Simulation summary

At the PBEsol level, O6RuSr2Zn (C2/m) shows an average volume per atom of 12.1 Å^3/atom. At the HSE06 level, BCo2SiZr (I4mm) shows an average volume per atom of 11.6 Å^3/atom. At the vdW-DF-cx level, AlLiPdZr (F-43m) shows an average volume per atom of 15.9 Å^3/atom. According to HSE06, Ag2CdO4Si (I-42m) has an average volume per atom of 14.3 Å^3/atom. At the PBEsol level, ZrPtGe2 (P4/nmm) shows an average volume per atom of 17.0 Å^3/atom. According to HSE06, L10 PtZn has an average volume per atom of 14.3 Å^3/atom. Experiment gives it a volume of 14.40 Å³/atom (diffraction). According to PBEsol, ordered Zr0.25Ti0.75Si (Pm) has an average volume per atom of 15.3 Å^3/atom. At the r²SCAN level, Ba3Mg4O7 (Immm) shows an average volume per atom of 16.7 Å^3/atom.